First-principles data

TaW₇ in C2/m, biaxial ε∥ = -2.25%, (001) plane by GGA-PBE → near-Fermi-level density of states (DOS, window half-width ≈ 0.2 eV) 0.390 states/eV per atom, strain energy 26.20 meV atom⁻¹, average in-plane normal stress (+ tensile, − compressive) -11.69 GPa
LaNaO2 in R-3m by PET-OMAD-S (machine-learned potential) (remark: without LO-TO splitting) → highest optical phonon frequency at Γ 472 1/cm
alpha-germanium telluride by rev-vdW-DF2 → theoretical density 6.043 g/cm^3, mean NN distance 2.843 Å, cell length a 4.205 Å, unit-cell edge length c 10.78 Å, minimum distance from Ge to any other atom 2.843 Å [experiment: density 6.2 g/cm³, a = 4.173, c = 10.691 Å (300 K, diffraction)]
InGaAlN₃ in P3m1, biaxial ε∥ = +0.75%, (112̄0) plane by GGA-PBE → out-of-plane strain normal to (112̄0) -0.386 %
NbW₂S₅Se, two-dimensional (2D) nanosheet by GGA-PBEsol → near-Fermi-level density of states (DOS, window half-width ≈ 0.2 eV) 0.377 states/eV per atom
Ga3AlSb4 in P3m1 by GGA-PBEsol → volume 29 Å3/atom
LiNbO₃ (lithium niobate) in C2/m, biaxially strained by +2% in the (001) plane, cell otherwise fixed by GGA-PBE → mean NN distance 1.968 Å, min. O–1NN distance 1.952 Å, largest O–ligand distance in the first coordination shell 2.129 Å
InSe (indium monoselenide), two-dimensional (2D) nanosheet, biaxial in-plane strain ε = -0.75% by PW91 → reciprocal of the direction-averaged inverse hole effective mass 3.775 mₑ
CrSSe in P3m1 by SCAN → theoretical band gap 0.0 eV
Hf₄Zr₃C₃N₄ in I4mm, +1% [100] uniaxial strain by PET-MAD-S 1.6 (machine-learned potential) → volume 12 Å3/atom
HfTeSe in P3̄m1 by GGA-PBE → theoretical band gap 0.0 eV
Ag₃Au₃Sn₂ in Pm, lattice fixed to that of Ag₃Cu₃Sn₂ by GGA-PBEsol → mean NN distance 2.780 Å, ⟨d⟩ from the Au site to its 12 NNs 2.836 Å
VMoO₅ (vanadyl molybdate) in I4mm by GGA-PBEsol → volume 16 Å3/atom [experiment: VMoO5 (P4/n): volume 13.30 Å³/atom (diffraction)]
ordered Si₀.₅Ge₀.₅ in Imm2 by PET-OMAD-S (machine-learned potential) → arithmetic mean of the Voigt and Reuss shear moduli 45.20 GPa, Hill-averaged Young's modulus 113.3 GPa
Sn₂NbTiO₆ in I4mm by MS2 (remark: doubtful: it includes the strain energy of another functional's geometry) → heat of formation -2.2 eV atom⁻¹
PbSnTe₂ in P4/mmm, +2.4% [001] uniaxial strain by r²SCAN → cell length a 4.562 Å, unit-cell edge length c 6.613 Å, theoretical density 7.011 g/cm^3, mean NN distance 3.226 Å, min. Pb–1NN distance 3.226 Å, largest Pb–ligand distance in the first coordination shell 3.307 Å
VCoSi in F4̄3m, +3% [001] uniaxial strain by GGA-PBEsol → strain energy 9.078 meV atom⁻¹, stress along the uniaxial loading direction (positive for tension) 7.405 GPa
RbZrFeAs2 in I-4m2, spins alternating (101) planes by GGA-PBE → theoretical band gap 0.0 eV
RuWN₂ in P4/mmm by MACE-MPA-0 (machine-learned potential) → lowest q = 0 optical phonon frequency ν_opt (minus sign if imaginary) -391.5 1/cm
Zn₄HfSiO₈ in I4̄ by MACE-MPA-0 (machine-learned potential) → heat of formation -2.2 eV atom⁻¹
LiScNiF₆ in P321 by PBE+U → volume 12 Å3/atom
ordered Hf₀.₇₅Zr₀.₂₅S₁.₂₅Se₀.₇₅ in Cm by PBE+D3(BJ) → theoretical band gap 0.4 eV
NbOTe in Cmmm by GGA-PBE → volume 19 Å3/atom
ScAl₅N₆ in P3m1 by PET-MAD-S 1.6 (machine-learned potential) → heat of formation -1.6 eV atom⁻¹